crystal & space group & method & largest single-site spin moment (m_max) [μB] & experimental value \\
\hline
CrAgS2 & R3m & revPBE & 2.735 & ordered moment 2.66 μB (for Cr, at 1.5 K, by neutron diffraction, on a powder) \\